Calculated properties

Compound  Space group  System  Theory  Remark  Result  measured
Y2In2AlN5  R-3m  +1.5% shear strain between [0001] and [11-20]  DFT-PBEsol  -  wavenumber of the lowest-lying optical phonon at the Brillouin zone centre (negative if imaginary) 75.86 cm-1; orientationally averaged electronic relative permittivity εr,∞ 8.927; direction-averaged n(0) 2.988  -
monoclinic Bi4Te4SeS  P2/m  using the Sn4Te4SeS cell parameters  rVV10  -  wavenumber of the lowest-lying optical phonon at the Brillouin zone centre (negative if imaginary) 39.17 cm-1  -
rhombohedral Mg3CdSTe3  R3m  -  DFT-PBEsol  -  wavenumber of the lowest-lying optical phonon at the Brillouin zone centre (negative if imaginary) 46.10 cm-1; orientationally averaged electronic relative permittivity εr,∞ 5.986; direction-averaged n(0) 2.447  -
orthorhombic NH4At  Imm2  (001) in-plane biaxial strain of -2%  DFT-r2SCAN  without LO-TO splitting  highest-frequency Γ mode without LO–TO splitting 3403 cm-1  -
tetragonal RuCoCaGe2  I-4m2  -  MACE-MPA-0 (machine-learned potential)  -  wavenumber of the lowest-lying optical phonon at the Brillouin zone centre (negative if imaginary) 116.8 cm-1  -
orthorhombic Cd3MgSeTe3  Pmm2  +2% axial strain in the [010] direction  SCAN  -  computed smallest valence-to-conduction band gap at the same k-point 1.189 eV  -
MAX-phase GaNb2C  -  (11-20) in-plane biaxial strain of +2.4%  DFT-PBEsol  -  density of electronic states g(E) within roughly 0.2 eV on either side of the Fermi level 0.451 states/eV per atom; E(ε) − E(0) 17.88 meV per atom; ⟨σ∥⟩ (tension positive) 8.200 GPa  -
Cu3Au-type MgPt3  -  -  optB86b-vdW  -  average volume per atom 15.3 Å^3/atom  MgPt3 (P4/mmm): volume 14.00 Å³/atom (diffraction)
rhombohedral TiCaO3  R-3  -  DFT-PBEsol  -  formation enthalpy -3.23 eV atom⁻¹  TiCaO3 (orthorhombic perovskite, Pnma): formation enthalpy -1660.6 kJ/mol (298 K)
tetragonal Zn2TiSi  P4/mmm  (001) in-plane biaxial strain of -2%  DFT-HSE06  -  computed bandgap energy 0.00 eV  -
monoclinic PbSn2GeSe8  P2/m  -  DFT (LDA)  -  density of electronic states g(E) within roughly 0.4 eV on either side of the Fermi level 0.555 states/eV per atom; maximum zone-centre phonon frequency ω_max of the modelled cell 216.7 cm-1  -
orthorhombic Au5Ru  Cmmm  -  PET-OMat-S (machine-learned potential)  -  bulk modulus 145 GPa  -
monoclinic HgLiCl3  C2/m  -  optB88-vdW  -  computed bandgap energy 2.11 eV  -
cubic SnGaCu  F-43m  -  rev-vdW-DF2  -  average volume per atom 19.5 Å^3/atom  -
rhombohedral AlGa3InP5  R3m  -  DFT-PBEsol  -  wavenumber of the lowest-lying optical phonon at the Brillouin zone centre (negative if imaginary) 48.95 cm-1  -
InGa3P3As  Amm2  +1% uniaxial strain along [001], other dimensions held  DFT-HSE06  -  mean nearest-neighbor separation 2.405 Å; minimum first-shell distance around As 2.478 Å; largest As–ligand distance in the first coordination shell 2.494 Å  -
SnSe  P63mc  -  rVV10  -  wavenumber of the lowest-lying optical phonon at the Brillouin zone centre (negative if imaginary) 21.57 cm-1  -
trigonal Al2InN3  P-3m1  at a pressure of 6 GPa  ωB97X  -  computed bandgap energy 8.90 eV  -
tetragonal AgSrSi3  I4mm  (110) in-plane biaxial strain of +2.4%  DFT (LDA)  -  density of electronic states g(E) within roughly 0.2 eV on either side of the Fermi level 0.240 states/eV per atom  -
rhombohedral MoWTaN3  R3  -  DFT-PBEsol  -  wavenumber of the lowest-lying optical phonon at the Brillouin zone centre (negative if imaginary) 165.8 cm-1  -
Pb2Zn2S3Se  R-3m  -  PET-OMAD-S (machine-learned potential)  -  formation enthalpy -0.48 eV atom⁻¹  -
tetragonal Ag3Ti5  P-4m2  -  DFT-r2SCAN  doubtful  largest local magnetic moment (spin contribution) 1.210 μB  -
tetragonal Ca3BaH4N4  I4mm  -  DFT-PBEsol  -  electron effective mass 0.32 mₑ  -
tetragonal Sn2SiGeO8  I-4m2  -  r2SCAN+D3(BJ)-ATM  -  average volume per atom 10.9 Å^3/atom  -